DFT results

Formula; Symmetry; System; Theory; Remark; net spin moment [μB/atom]; experiment
Ni₅Ir; Cmmm; -2.25% biaxial strain in the (010) plane, other dimensions held; hybrid DFT (HSE06); doubtful: the cell isn't fully relaxed; 0.90; -
Pd₇Mn; Fm3̄m; -; DFT-LDA; not the ground state; 0.67; -
manganese(III) fluoride (MnF₃); Pm3̄m; -; WC; -; 1.00; -
dicobalt boride (Co₂B); I4/mcm; -; MS-B86bl; -; 0.84; net moment = 0.54 μB/atom (at a low temperature, by magnetometry, on a single crystal)
WCu3; Pm-3m; -; AM05; -; 0.13; -
RhMn₃; Pm3̄m; +2.25% biaxial strain in the (001) plane; PBEsol+SOC; -; 0.41; -
MoCoN₂; P6₃mc; -; DFT (PBEsol); -; 0.21; -
MnSrGe; P4/nmm; -; optB88-vdW; -; 0.70; -